| formula | space group | system | measured | theory | result |
|---|---|---|---|---|---|
| monoclinic CaCdCl4 | No. 12 | - | - | PBEsol+D3 | formation energy per atom -2.07 eV per atom |
| rhombohedral BiSbSe2Te | No. 160 | +2.4% biaxial strain in the (0001) plane | unstrained BiSbSe2Te (alloy, R-3m): band gap 0.26 eV (5 K, onset of infrared transmittance) | LDA (VWN) | calculated band gap 0.21 eV |